At the DFT (PBEsol) level, Lu2S (space group P4/nmm) (remark: without LO-TO splitting) shows a maximum zone-center phonon frequency (no LO-TO splitting) of 312 cm-1.

According to DFT (PBEsol), Co2PtNiAl2 (space group P4mm) (remark: without LO-TO splitting) has a maximum zone-center phonon frequency (no LO-TO splitting) of 375 cm-1.

At the HSE06 hybrid DFT level, HgBe3Te4 (space group Amm2) (remark: without LO-TO splitting) shows a maximum zone-center phonon frequency (no LO-TO splitting) of 487 cm-1.

At the DFT (PBEsol) level, GaAlNAs (space group P-4m2) (remark: without LO-TO splitting) shows a maximum zone-center phonon frequency (no LO-TO splitting) of 530 cm-1.

At the DFT (PBEsol) level, ordered Cs0.75Rb1.25S (space group Pm) (remark: without LO-TO splitting) shows a maximum zone-center phonon frequency (no LO-TO splitting) of 185 cm-1.

At the DFT (PBEsol) level, KTaAs2 (space group I-42d) (remark: without LO-TO splitting) shows a maximum zone-center phonon frequency (no LO-TO splitting) of 296 cm-1.

At the DFT (PBEsol) level, ordered Mg0.8Zn0.2Se (space group R3m) (at 6 GPa) (remark: without LO-TO splitting) shows a maximum zone-center phonon frequency (no LO-TO splitting) of 368 cm-1.

According to DFT (PBEsol), SrHgC2O6 (space group R-3) (remark: without LO-TO splitting) has a maximum zone-center phonon frequency (no LO-TO splitting) of 1371 cm-1.

At the DFT (PBEsol) level, Cd2MgHg2ZnS6 (space group Cm) (-3% (001) biaxial strain) (remark: without LO-TO splitting) shows a maximum zone-center phonon frequency (no LO-TO splitting) of 374 cm-1.

According to DFT (PBEsol), Mg2Si2P3As (space group C2) (remark: without LO-TO splitting) has a maximum zone-center phonon frequency (no LO-TO splitting) of 474 cm-1.

At the DFT (PBEsol) level, In3As2Sb (space group I-4m2) (remark: without LO-TO splitting) shows a maximum zone-center phonon frequency (no LO-TO splitting) of 203 cm-1.

At the rVV10 level, ordered AlTe0.5Se0.5 (space group P-6m2) (remark: without LO-TO splitting) shows a maximum zone-center phonon frequency (no LO-TO splitting) of 431 cm-1.

At the PET-OMAD-S (machine-learned potential) level, ordered AlP0.6As0.4 (space group I-4m2) (remark: without LO-TO splitting) shows a maximum zone-center phonon frequency (no LO-TO splitting) of 458 cm-1.

According to HSE12, TiNbZn2 (space group P4/mmm) (+2% [100] uniaxial strain, lateral dimensions fixed) (remark: without LO-TO splitting) has a maximum zone-center phonon frequency (no LO-TO splitting) of 283 cm-1.

At the non-SCC DFTB (tight binding) level, w-boron nitride (shear strain of +1.5% between the [11-20] and [1-100] directions) (remark: without LO-TO splitting) shows a maximum zone-center phonon frequency (no LO-TO splitting) of 964 cm-1. Experiment gives unstrained BN (hexagonal, AA' stacking, P63/mmc) a highest zone-centre phonon of 1367 cm⁻¹ (infrared spectroscopy).

According to r2SCAN meta-GGA, GaBP2 (space group P3m1) (+3% (0001) biaxial strain) (remark: without LO-TO splitting) has a maximum zone-center phonon frequency (no LO-TO splitting) of 732 cm-1.

At the r2SCAN meta-GGA level, L12 Fe3Ga (space group Pm-3m) (+2% biaxial (001) strain at constant perpendicular cell length) (remark: without LO-TO splitting) shows a maximum zone-center phonon frequency (no LO-TO splitting) of 289 cm-1.

According to MACE-MPA-0 (machine-learned potential), CoNi3 (space group R-3m) (remark: without LO-TO splitting) has a maximum zone-center phonon frequency (no LO-TO splitting) of 272 cm-1.

At the rVV10 level, InSbTe3 (space group R3m) (shear strain of +3% between the [1-100] and [0001] directions) (remark: without LO-TO splitting) shows a maximum zone-center phonon frequency (no LO-TO splitting) of 149 cm-1.

At the HSE06 hybrid DFT level, MgLa2Y (space group P4mm) (-0.8% biaxial strain in the (001) plane) (remark: without LO-TO splitting) shows a maximum zone-center phonon frequency (no LO-TO splitting) of 213 cm-1.

According to HSE06 hybrid DFT, LaFeGa5 (space group P4/mmm) (at the lattice parameters of ScFeGa5) (remark: without LO-TO splitting) has a maximum zone-center phonon frequency (no LO-TO splitting) of 320 cm-1.

According to MACE-MPA-0 (machine-learned potential), Y3LuO6 (space group P3m1) (remark: without LO-TO splitting) has a maximum zone-center phonon frequency (no LO-TO splitting) of 590 cm-1.

According to SG4, ordered In0.25Al0.75P0.5Sb0.25As0.25 (space group Amm2) (at 6 GPa) (remark: without LO-TO splitting) has a maximum zone-center phonon frequency (no LO-TO splitting) of 445 cm-1.

According to r2SCAN meta-GGA, ZnCd4SSe4 (space group Imm2) (+1.5% shear strain between [100] and [010]) (remark: without LO-TO splitting) has a maximum zone-center phonon frequency (no LO-TO splitting) of 270 cm-1.

According to r2SCAN meta-GGA, TiSnS4 (space group I-4) (remark: without LO-TO splitting) has a maximum zone-center phonon frequency (no LO-TO splitting) of 418 cm-1.

According to r²SCAN+D3(BJ), Al2N (space group R-3m) (remark: without LO-TO splitting) has a maximum zone-center phonon frequency (no LO-TO splitting) of 608 cm-1.

According to r2SCAN meta-GGA, BaCdB2O5 (space group C2) (at the lattice parameters of BaMgB2O5) (remark: without LO-TO splitting) has a maximum zone-center phonon frequency (no LO-TO splitting) of 1346 cm-1.

According to PET-MAD-S 1.6 (machine-learned potential), Cd3WN4 (space group I-42m) (remark: without LO-TO splitting) has a maximum zone-center phonon frequency (no LO-TO splitting) of 864 cm-1.

At the PET-OMAD-S (machine-learned potential) level, TaNbAsN (space group Pc) (remark: without LO-TO splitting) shows a maximum zone-center phonon frequency (no LO-TO splitting) of 769 cm-1.

According to DFT (PBEsol), Ti6N (space group P-31m) (+1.5% biaxial (0001) strain at constant perpendicular cell length) (remark: without LO-TO splitting) has a maximum zone-center phonon frequency (no LO-TO splitting) of 560 cm-1.

At the PET-MAD-S 1.6 (machine-learned potential) level, CaZnAsF (space group P4/nmm) (remark: without LO-TO splitting) shows a maximum zone-center phonon frequency (no LO-TO splitting) of 313 cm-1.

According to DFT (PBEsol), Zr3Te2Se (space group R32) (remark: without LO-TO splitting) has a maximum zone-center phonon frequency (no LO-TO splitting) of 237 cm-1.